First-principles data

In the lab, unstrained FePd3 (phase not stated) shows an ordered moment of 3 μB (for Fe). At the revPBE level, FePd3 (Pm-3m) (on the lattice of FeNi3) shows a DOS at the Fermi level of 0.863 states/eV per atom, an average v_F of 3.011 10⁵ m/s, a near-E_F spin polarization of -49.97 % and a largest atomic spin magnetic moment of 2.960 μB.

At the DFT-r2SCAN level, Ta3Al5 (Pmmm) (+1.2% biaxial strain in the (010) plane) shows an average volume per atom of 16.3 Å3/atom.

According to PET-OMAD-S (machine-learned potential), Mg2ZnPAs (P3m1) has a formation energy from the elements of -0.50 eV/atom.

According to DFT-r2SCAN, IrPtNi2Si4 (Pm) has an average volume per atom of 13.4 Å3/atom.

According to DFT-PBE, CaCu2O2 (I41/amd) has an a of 5.351 Å, a c-axis length of 9.530 Å, a ρ of 4.848 g/cm^3, a mean nearest-neighbour distance of 1.945 Å, a minimum first-shell distance around Cu of 1.862 Å and a maximum first-shell Cu–neighbour separation r_max of 1.862 Å.

Measurements on unstrained BaTiO3 (P4mm) find a volume of 12.81 Å³/atom (298 K, diffraction). At the DFT (LDA) level, tetragonal BaTiO3 (+1.6% biaxial strain in the (110) plane) shows an average volume per atom of 12.6 Å3/atom.

As measured, SrSnO3 (perovskite, Pnma) has a = 4.033 Å (on the paper's own axes). As measured, unstrained SrSnO3 (perovskite, Pnma) has a density of 6.434 g/cm³ (from unit-cell volume). According to DFT-PBE, orthorhombic perovskite SrSnO3 (Pnma) (+2% uniaxial strain along [010]) has an a of 5.785 Å, a unit-cell parameter b of 8.344 Å, a c-axis length of 5.740 Å, a ρ of 6.096 g/cm^3, a mean nearest-neighbour distance of 2.183 Å and a minimum first-shell distance around Sr of 2.528 Å.

According to DFT-PBE, YGaN2 (I41/amd) has a lowest zone-center optical phonon frequency (negative if imaginary) of -238.9 cm⁻¹.